First-principles data

ScMn2AlAs (I4mm); SevenNet-0 (machine-learned potential); bulk modulus: 83 GPa
PtAgCuAl (Pmmm); PET-MAD-S 1.6 (machine-learned potential); bulk modulus: 144 GPa
Y4P2Se3 (P-6m2); MACE-MPA-0 (machine-learned potential); bulk modulus: 55 GPa
Ti4HCl (P2/m); PET-OMat-S (machine-learned potential); bulk modulus: 103 GPa
Y2PN (P4/mmm); PBE; bulk modulus: 105 GPa
LiCuHf4S8 (F-43m); SevenNet-l3i5 (machine-learned potential); bulk modulus: 77 GPa
LaYAl2O6 (Imm2); MACE-MPA-0 (machine-learned potential); bulk modulus: 187 GPa
Cs2NaI3 (P-3m1); PBEsol; bulk modulus: 12 GPa
In2SeS (P-6m2); PET-OMat-S+D3(BJ) (machine-learned potential); bulk modulus: 31 GPa
Hf2ZrSnS8 (P2/m); MACE-MPA-0+D3(BJ) (machine-learned potential); bulk modulus: 45 GPa
InGa3P4 (P3m1); r²SCAN; bulk modulus: 81 GPa
Ca3PI3 (Pm-3m); PBE; bulk modulus: 31 GPa
Sr2ZrTiO6 (Amm2), started as Amm2; rigid-ion Morse (force field) (remark: doubtful); bulk modulus: 175 GPa
Ge2SSe (P4/mmm); rev-vdW-DF2; bulk modulus: 63 GPa
Sc3AlN4 (P-6m2); MACE-MPA-0 (machine-learned potential); bulk modulus: 164 GPa
SnSi4C5 (I-4m2); PBEsol; bulk modulus: 201 GPa
ScYAl2As4 (I4/mmm); SevenNet-0 (machine-learned potential); bulk modulus: 83 GPa
B1 indium(III) nitride, lattice fixed to that of ScN; PET-OMat-S (machine-learned potential); bulk modulus: 258 GPa; vs measured: unstrained InN (Fm-3m): bulk modulus 170 GPa
Mn3CoNi2P3 (Amm2); PET-OMat-S (machine-learned potential); bulk modulus: 161 GPa
YScSi (I4/mmm); PET-OMat-S (machine-learned potential); bulk modulus: 70 GPa
InGaAl2S6 (R3); SevenNet-l3i5 (machine-learned potential); bulk modulus: 88 GPa
Mg4Ta2Se9 (P-3c1); MACE-MPA-0 (machine-learned potential); bulk modulus: 50 GPa
PbSe (Pm-3m); rev-vdW-DF2; bulk modulus: 52 GPa; vs measured: PbSe (cubic, Fm-3m): bulk modulus 54 GPa (from single-crystal elastic constants)
CuCNTe (R3m); MACE-MPA-0 (machine-learned potential); bulk modulus: 39 GPa
palladium monoselenide (PdSe) (Fm-3m); PET-OMAD-S (machine-learned potential); bulk modulus: 119 GPa
sodium tetrafluoroscandate (NaScF4) (R-3m); SevenNet-0 (machine-learned potential); bulk modulus: 61 GPa
cubic BZO (Pm-3m), relaxed from orthorhombic Amm2; MACE-MPA-0 (machine-learned potential); bulk modulus: 150 GPa
CuAl5 (R-3c); PET-OMat-S (machine-learned potential); bulk modulus: 79 GPa
Ga2TaNbO8 (I-4m2); MACE-MPA-0 (machine-learned potential); bulk modulus: 217 GPa
cubic barium titanium oxide (Pm-3m); LDA; bulk modulus: 194 GPa; vs measured: bulk modulus 200 GPa (cubic perovskite)
CaPbC2O6 (R-3); MACE-MPA-0 (machine-learned potential); bulk modulus: 65 GPa
TiRuO4 (P21/c); MACE-MPA-0 (machine-learned potential); bulk modulus: 246 GPa